Simulation summary

Ca₂OTe (space group P4/nmm) by GW (G0W0 from HSE06) -> theoretical smallest direct gap 3.565 eV
Al2IClBr4 (space group P1) by rVV10 (remark: doubtful: it relaxed to a cell whose proportions differ from the given one's by over 8%) -> theoretical smallest direct gap 2.861 eV
MoZnN₂ (space group P6₃/mmc), (0001)-plane biaxial strain: +1%, cell clamped out of plane by r2SCAN -> theoretical smallest direct gap 1.681 eV
Cu2CdSnTe4 (space group I-42m), +1.6% uniaxial strain along [001] by HSE06 -> theoretical smallest direct gap 0.709 eV, energy relative to the unstrained cell 0.878 meV/atom, uniaxial stress, positive in tension 0.586 GPa
TaKAs₂ (space group I-42d), -0.8% biaxial strain parallel to (001) by optB88-vdW -> theoretical smallest direct gap 0.695 eV
CaB₂HfO₆ (space group R-3c) by HSE06 -> theoretical smallest direct gap 7.006 eV
ZrO₂ (space group C2/m) by vdW-DF-C09 -> theoretical smallest direct gap 4.296 eV [expt.: ZrO2 (monoclinic, P21/c): smallest direct gap 5.3 eV (electron energy loss spectroscopy)]
ScLaLi₂Te₄ (space group P2/m), fixed Li₂LaYTe₄ cell by HISS -> theoretical smallest direct gap 1.903 eV
SnGeSi4 (space group P3m1), at 8 GPa by r2SCAN (remark: doubtful: the gap is so narrow that the bands may be crossed or inverted) -> theoretical smallest direct gap 0.722 eV
ZnGe3O4 (space group Pmm2) by LDA -> theoretical smallest direct gap 1.716 eV
TaAu₃Se₂Te₂ (space group Cmm2) by evGW0@r²SCAN -> theoretical smallest direct gap 1.859 eV
orthorhombic Bi₂SiO₅ (space group Cmc2₁), [001], [010] shear strain component = +2.4% by PBEsol -> theoretical smallest direct gap 2.730 eV